Calculated properties

PET-MAD-S 1.6 (machine-learned potential) gives tetragonal ScIn4N5 (space group I-4m2) (remark: without LO-TO splitting) a highest phonon wavenumber at q = 0 (without LO–TO splitting) of 620 1/cm.
PBEsol gives Pd2CuAl3 (space group P-3m1) (remark: without LO-TO splitting) a highest phonon wavenumber at q = 0 (without LO–TO splitting) of 295 1/cm.
PBEsol predicts that trigonal BaMoSbO6 (space group P312) (remark: without LO-TO splitting) has a highest phonon wavenumber at q = 0 (without LO–TO splitting) of 681 1/cm.
PBEsol gives monoclinic Ga3AlN2P2 (space group Cm) (remark: without LO-TO splitting) a highest phonon wavenumber at q = 0 (without LO–TO splitting) of 559 1/cm.
HSE06 predicts that tetragonal FeNi2Cu (space group P4/mmm) (using the FePd2Cu cell parameters) (remark: without LO-TO splitting) has a highest phonon wavenumber at q = 0 (without LO–TO splitting) of 205 1/cm.
PET-OMat-S (machine-learned potential) gives monoclinic In3AlNAs3 (space group Cm) (remark: without LO-TO splitting) a highest phonon wavenumber at q = 0 (without LO–TO splitting) of 449 1/cm.
HSE06 gives tetragonal WCu2Ni (space group I4/mmm) (remark: without LO-TO splitting) a highest phonon wavenumber at q = 0 (without LO–TO splitting) of 267 1/cm.
In experiments on unstrained Bi2Se3 (R-3m), the highest zone-centre phonon is 174.5 cm⁻¹ (single crystal, Raman scattering). GFN1-xTB (tight binding) gives paraguanajuatite (Bi2Se3) (uniaxial strain ∥ [0001]: -1.5%) (remark: without LO-TO splitting) a highest phonon wavenumber at q = 0 (without LO–TO splitting) of 207 1/cm.
PBEsol gives L21 Co2FeSi (uniaxial strain ∥ [001]: -2.4%) (remark: without LO-TO splitting) a highest phonon wavenumber at q = 0 (without LO–TO splitting) of 335 1/cm.
PBEsol gives triclinic Bi2In2S5O (space group P1) ((010) in-plane biaxial strain of -0.75%) (remark: without LO-TO splitting) a highest phonon wavenumber at q = 0 (without LO–TO splitting) of 465 1/cm.
rVV10 predicts that Zr2TiSSe5 (space group Cm) (remark: without LO-TO splitting) has a highest phonon wavenumber at q = 0 (without LO–TO splitting) of 297 1/cm.
LDA predicts that Au2BrI (space group P-421m) (at 2 GPa) (remark: without LO-TO splitting) has a highest phonon wavenumber at q = 0 (without LO–TO splitting) of 240 1/cm.
SevenNet-0 (machine-learned potential) predicts that InAl2NAs2 (space group Cm) (remark: doubtful: it relaxed to a cell whose proportions differ from the given one's by over 8%; without LO-TO splitting) has a highest phonon wavenumber at q = 0 (without LO–TO splitting) of 560 1/cm.
PET-MAD-S 1.6 (machine-learned potential) predicts that trigonal La2PdAl6 (space group P-3m1) (remark: without LO-TO splitting) has a highest phonon wavenumber at q = 0 (without LO–TO splitting) of 278 1/cm.
SevenNet-l3i5+D3(BJ) (machine-learned potential) gives SrMg2Bi2 (space group I4/mmm) (+1% biaxial strain in the (001) plane) (remark: without LO-TO splitting) a highest phonon wavenumber at q = 0 (without LO–TO splitting) of 216 1/cm.
EAM (force field) predicts that ZrPtCuAl (space group F-43m) (remark: without LO-TO splitting) has a highest phonon wavenumber at q = 0 (without LO–TO splitting) of 217 1/cm.